Compound, Symmetry, Case, Method, Computed minimum direct band gap [eV], measured
CuPt-ordered In0.5Al0.5P, R3m, "(11-20)-oriented surface, 6.1 Å thick film", PBEsol, 0.633, "In0.5Al0.5P (zincblende random alloy, F-43m): smallest direct gap = 2.6 eV (film, low-temperature optical absorption)"